{"formula": "In₂B₄N₃Sb₃", "sg": "#156", "xc": "r2SCAN+rVV10", "volume [Å³/atom]": 16}
{"formula": "smithsonite (ZnCO3)", "sg": "R-3c", "xc": "DFT-PBEsol", "volume [Å³/atom]": 9, "expt.": "volume 9.39 Å³/atom (diffraction)"}